Computed values

crystal  space group  system  theory  cell volume per atom [Å³ per atom]  experimental value
TlCrO₂Cl₂  Pmm2  FM state  rVV10  18.6  -
NbRu₂Al  P4/mmm  ε_biax = -1% in the (100) plane  AM05  14.1  unstrained NbRu2Al (Fm-3m): volume = 14.43 Å³/atom (diffraction)
SbTeSe₄  C2/c  ε_biax = +1.5% in the (001) plane  r2SCAN+D3(BJ)  27.3  -
LiTaO₂  P6₃/mmc  -  DFT (PBEsol)  9.4  -